Computed values

Q: What does PBE give for RhRu₂ [C2/c, #15]?
A: The theoretical energy gap is 0.00 eV.

Task: estimate the PBEsol result for ErNbO4 [I-4m2].
Answer: ΔHf -3.04 eV/atom

Task: estimate the MACE-MPA-0 (machine-learned potential) result for GeGa₂Te₄ [I4̄m2, #119].
Answer: ΔHf -0.09 eV/atom

Q: What does PET-MAD-S 1.6+D3(BJ) (machine-learned potential) give for GeSiO₄ [Cmmm, #65] ((100) in-plane biaxial strain of +1%)?
A: The E(ε) − E(0) is 3.702 meV/atom and the mean in-plane stress σ∥ (positive = tensile) is 6.813 GPa.

Task: estimate the PBEsol result for Ag₃InO₂ [R3̄m, #166] (remark: doubtful: it relaxed to a cell whose proportions differ from the given one's by over 8%).
Answer: cell volume per atom 18.2 Å^3/atom

Q: What does GFN1-xTB (tight binding) give for cubic diamond (C)?
A: The isotropic shear modulus μ (Hill approximation) is 508.3 GPa, the E_Hill is 1155 GPa, the elastic modulus C11 is 1068 GPa, the elastic modulus C12 is 261.2 GPa and the elastic modulus C44 is 593.2 GPa.
In experiments on C (Fd-3m), the shear modulus is 535 GPa (diamond, isotropic average), the Young's modulus is 1000 GPa (diamond, 298 K), the C11 is 1076.4 GPa (cubic, 298 K), the C12 is 126.6 GPa (295 K, resonant ultrasound spectroscopy) and the C44 is 576 GPa (diamond, 300 K).

Q: What does PBE+D3(BJ) give for WZ AlAs?
A: The compression modulus is 72 GPa.
In the lab, AlAs (zincblende, F-43m) shows a bulk modulus of 77 GPa.

Task: estimate the PBEsol result for SnHfZn₂O₆ [R3, #146] ([112̄0] axis strained uniaxially by -0.5%).
Answer: lattice parameter along the a axis 5.273 Å, lattice parameter c 14.20 Å, crystallographic density Dx 7.657 g/cm^3, nearest-neighbor distance averaged over all atoms 1.998 Å, minimum first-shell coordination distance d_min of Zn 1.977 Å and longest Zn–neighbour distance in the first coordination sphere 1.998 Å

Q: What does PBE+U give for K2MnFeF8 [P21/c]?
A: The lattice parameter along the a axis is 5.991 Å, the length of lattice vector b is 7.748 Å, the lattice parameter c is 7.746 Å and the lattice parameter β (conventional cell) is 90.80 deg.

Task: estimate the PBE result for HfZrC2 [P4/mmm] (+0.5% uniaxial strain along [001]).
Answer: lattice parameter along the a axis 3.307 Å, lattice parameter c 4.703 Å, crystallographic density Dx 9.483 g/cm^3, nearest-neighbor distance averaged over all atoms 2.338 Å, minimum first-shell coordination distance d_min of Hf 2.338 Å and longest Hf–neighbour distance in the first coordination sphere 2.352 Å

Q: What does PBEsol give for GaInPSb [Pmm2, #25]?
A: The cell volume per atom is 26.8 Å^3/atom.

Q: What does PBE give for SnSiGe₂ [Pmm2, #25] (at 4 GPa) (remark: without LO-TO splitting)?
A: The highest phonon wavenumber at q = 0 (without LO–TO splitting) is 370 cm⁻¹.